EAM (force field) predicts that PtNi$_2$Cu$_3$ [P$\bar{6}$m2, No. 187] has a mean atomic volume of 11.9 Å³ per atom. r²SCAN gives AlGaSe$_3$ [Cc, No. 9] a mean atomic volume of 27.9 Å³ per atom. SevenNet-0 (machine-learned potential) predicts that Ba2MgF6 [I4/mmm] has a mean atomic volume of 15.5 Å³ per atom. r²SCAN predicts that BaIrAs$_2$ [Cmcm, No. 63] has a mean atomic volume of 23.0 Å³ per atom. r²SCAN gives GaAlAsSb [Cm, No. 8] a mean atomic volume of 21.0 Å³ per atom. AM05 predicts that Cu$_4$ZnCdGe$_2$Se$_8$ [Amm2, No. 38] has a mean atomic volume of 22.3 Å³ per atom. EAM (force field) gives NiAgCuAl$_4$ [Pm, No. 6] (remark: doubtful: it relaxed to a cell whose proportions differ from the given one's by over 8%) a mean atomic volume of 15.3 Å³ per atom. PET-MAD-S 1.6 (machine-learned potential) gives Hf$_4$Zr$_2$GaSb$_2$ [Amm2, No. 38] a mean atomic volume of 21.5 Å³ per atom. HSE gives scheelite-type CaMoO$_4$ [I4$_1$/a, No. 88] a mean atomic volume of 13.2 Å³ per atom. Experiment gives it a volume of 12.99 Å³/atom (298 K, diffraction). r²SCAN+D3(BJ) gives V$_2$Pt$_3$S$_3$Se$_7$ [Cm, No. 8] a mean atomic volume of 20.4 Å³ per atom. PET-OMAD-S (machine-learned potential) predicts that YAuGe [Cmcm] has a mean atomic volume of 20.7 Å³ per atom. In the lab, YAuGe (P63mc) shows a volume of 20.52 Å³/atom (diffraction). r²SCAN gives InB$_3$N$_4$ [P3m1, No. 156] a mean atomic volume of 8.0 Å³ per atom. r²SCAN gives Ti$_4$Tl$_3$InSn$_4$ [Cm, No. 8] a mean atomic volume of 21.5 Å³ per atom. r²SCAN gives SrCaZnS$_3$ [Cmcm, No. 63] a mean atomic volume of 23.3 Å³ per atom. rMS-RPBEl predicts that LaPdGa2Al4 [P4/mmm] has a mean atomic volume of 19.1 Å³ per atom. HSE predicts that ZnIn$_2$SeS$_3$ [Cm, No. 8] has a mean atomic volume of 25.1 Å³ per atom. HSE gives Ag$_2$SnTe$_3$ [Cmc2$_1$, No. 36] a mean atomic volume of 33.9 Å³ per atom. HSE predicts that Mg$_2$Zn$_3$S$_5$ [Imm2, No. 44] has a mean atomic volume of 21.0 Å³ per atom. PET-OMAD-S+D3(BJ) (machine-learned potential) predicts that AlIn$_5$Sb$_6$ [P31m, No. 157] has a mean atomic volume of 32.4 Å³ per atom. HISS gives AgBi$_2$SbTe$_4$ [I4/mmm, No. 139] a mean atomic volume of 30.8 Å³ per atom. GGA-PBEsol gives Fe$_4$Pt$_3$Pd [P$\bar{1}$, No. 2] a mean atomic volume of 13.4 Å³ per atom. r²SCAN predicts that TiCuAl$_2$ [R$\bar{3}$m, No. 166] has a mean atomic volume of 15.1 Å³ per atom. GGA-PBEsol gives Ca$_2$Pd$_2$Cu [Immm, No. 71] a mean atomic volume of 20.0 Å³ per atom. EAM (force field) gives MgZrNi$_2$ [Fm$\bar{3}$m, No. 225] a mean atomic volume of 16.0 Å³ per atom.